V4SiTe4S4 (space group F-43m) by DFT-r2SCAN => calculated bandgap energy 0.32 eV
WSe2 (space group P-6m2) by r2SCAN+rVV10 => calculated bandgap energy 1.18 eV; vs lab value: WSe2 (P-6m2): optical gap = 1.65 eV (film, 1 layer, A exciton absorption peak)
VNaO2 (space group C2/m) by r2SCAN+U => calculated bandgap energy 1.06 eV
Mg2BaSi2O7 (space group C2/c) by DFT-r2SCAN => calculated bandgap energy 5.45 eV
BaY2PdO5 (space group P4/mbm) by DFT-r2SCAN => calculated bandgap energy 2.52 eV
Ti3ZrCa4Si4O20 (space group P-1) by DFT-r2SCAN => calculated bandgap energy 3.59 eV
VFe2Se4 (space group C2/m) by r2SCAN+rVV10 => calculated bandgap energy 0.00 eV
IrSnCrO6 (space group P4_2nm) by r2SCAN+U => calculated bandgap energy 0.25 eV
Na3InP2O8 (space group C2/m) by DFT-r2SCAN => calculated bandgap energy 4.24 eV
Sm(SeO3)Cl (space group Pnma) by DFT-r2SCAN (remark: 4f levels left out) => calculated bandgap energy 5.03 eV
TaTi15O32 (space group P-4m2) by r2SCAN+U => calculated bandgap energy 0.00 eV
Na3As (space group P6_3/mmc) by DFT-r2SCAN => calculated bandgap energy 0.68 eV
Ba4SiP4 (space group P-43n) by r2SCAN+rVV10 => calculated bandgap energy 1.31 eV
LiMnVF6 (space group P42nm) by r2SCAN+U => calculated bandgap energy 1.87 eV
ScCoAl5 (space group P4/mmm) by DFT-r2SCAN => calculated bandgap energy 0.00 eV
glaucochroite (MnCaSiO4) by r2SCAN+U => calculated bandgap energy 3.25 eV
Co3(PO4)2·8H2O (space group C2/m) by r2SCAN+U+rVV10 => calculated bandgap energy 3.11 eV
CuGaSeS (space group Cc) by DFT-r2SCAN => calculated bandgap energy 0.90 eV; vs lab value: CuGaSeS (I-42d): band gap = 2.08 eV (experimental value quoted from Samanta)
Mo2HfO8 (space group P-31c) by r2SCAN+rVV10 => calculated bandgap energy 3.64 eV
Nd5As2O10Cl (space group C2/m) by DFT-r2SCAN (remark: 4f levels left out) => calculated bandgap energy 3.62 eV
Ni2BiO4 (space group Fd-3m) by DFT-r2SCAN => calculated bandgap energy 0.00 eV
V2HfSrO8 (space group C2/m) by DFT-r2SCAN => calculated bandgap energy 3.47 eV
VMgP4O12 (space group C2/c) by r2SCAN+U => calculated bandgap energy 2.92 eV
Ca3As2P (space group P-62m) by r2SCAN+rVV10 => calculated bandgap energy 0.13 eV